Computed values

According to PBE+D3(BJ)-ATM, NbAs (I41md) has a volume per atom of 17.2 Å³ per atom. Experiment gives it a volume of 17.39 Å³/atom (diffraction).

At the rev-vdW-DF2 level, Cr3O4 (Fd-3m) (at 8 GPa) shows a D(E) averaged from about 0.4 eV below to about 0.4 eV above E_F of 0.377 states/eV per atom, a spin polarisation near the Fermi level of -88.52 % and a maximum spin magnetic moment on a single atom of 3.062 μB.

According to MACE-MPA-0 (machine-learned potential), ordered Ga0.2Al0.8As (Imm2, #44) has a formation energy from the elements of -0.46 eV atom⁻¹.

At the PBE+D3(BJ) level, a nanosheet of ordered Sb2S1.5Se0.5Te (remark: doubtful) shows a CBM depth below vacuum of 4.43 eV.

According to DFT (PBE), Pb2S2TeZn (I4mm, #107) (at 3 GPa) has a volume per atom of 27.2 Å³ per atom.

At the DFT (PBEsol) level, Al7IrPt4 (P2/m, #10) (at 4 GPa) shows a D(E) averaged from about 0.4 eV below to about 0.4 eV above E_F of 0.315 states/eV per atom.

At the r2SCAN+D3(BJ) level, ordered Sc0.6In0.4N (I4/mmm, #139) shows a bulk modulus B_0 of 207 GPa.

At the DFT (PBEsol) level, Al2BaHfO6 (Imm2, #44) shows a formation energy from the elements of -3.09 eV atom⁻¹.

At the DFT (PBEsol) level, Ag2Cd (I4/mmm, #139) (+1.5% biaxial strain in the (001) plane) shows a volume per atom of 17.9 Å³ per atom.

At the DFT-LDA level, NbS4Te4W3 (P3m1, #156) (remark: doubtful) shows a D(E) averaged from about 0.4 eV below to about 0.4 eV above E_F of 0.247 states/eV per atom.

According to revPBE, CSi (P3m1, #156) has a D(E) averaged from about 0.2 eV below to about 0.2 eV above E_F of 0.169 states/eV per atom.

According to DFT-LDA, ordered HgS0.5Se0.5 (R-3m, #166) has a stiffness matrix element C13 of 68.18 GPa, a stiffness matrix element C33 of 113.2 GPa, a stiffness matrix element C44 of 29.23 GPa, a Poisson's ratio (Voigt–Reuss–Hill average) of 0.359, a longitudinal sound speed in the polycrystalline material of 3.418 km/s and an isotropic aggregate V_S of 1.603 km/s.

At the DFT (PBEsol) level, Fe2Ni9Pt (P4/mmm, #123) shows a magnetic moment of 0.94 Bohr magnetons per atom.

At the MACE-MPA-0+D3(BJ) (machine-learned potential) level, AlO4Ta (Pbcn, #60) shows a volume per atom of 10.2 Å³ per atom. Measurements on AlO4Ta (Pbcn) find a volume of 10.06 Å³/atom (diffraction).

At the GW (G0W0@PBE) level, ordered GaTe0.5Se0.5 (P-6m2, #187) (-2.4% uniaxial strain along [11-20]) shows a computed E_g of 1.09 eV. When GaTe0.5Se0.5 (alloy, monoclinic, C2/m) is measured, the band gap is 1.8 eV (nanostructure, photoluminescence).

According to DFT (PBEsol), AgInSe2 (R-3m, #166) (+0.8% uniaxial strain along [1-100]) has a lattice parameter c of 19.30 angstrom, a crystal density of 7.271 g cm⁻³, a mean nearest-neighbour (NN) spacing of 2.784 angstrom, a minimum distance from In to its nearest neighbors of 2.791 angstrom, a maximum distance from In to its first-shell neighbors of 2.801 angstrom and a mean transverse strain ε_trans of -0.284 %. In experiments on AgInSe2 (α-NaFeO2 type, R-3m), a = 3.947, c = 19.884 Å (300 K, metastable high-pressure phase at 1 bar). In experiments on unstrained AgInSe2 (chalcopyrite, I-42d), the density is 5.81 g/cm³ (X-ray).